BaPt5Si2 (space group Immm) | r2SCAN | total magnetic moment per atom: 0.0 μB per atom
Li2MgGe (space group F-43m) | r2SCAN+rVV10 | total magnetic moment per atom: 0.0 μB per atom
Zn31SnO16Se16(30-1) surface (space group C2) | r2SCAN | surface energy γ: 0.5 J m⁻²
C15 ZrMo2 (space group Fd-3m) | r2SCAN | shear modulus G: 61 GPa | Young's modulus E: 166 GPa [measured: shear modulus 66.1 GPa (longitudinal and transverse sound velocities)]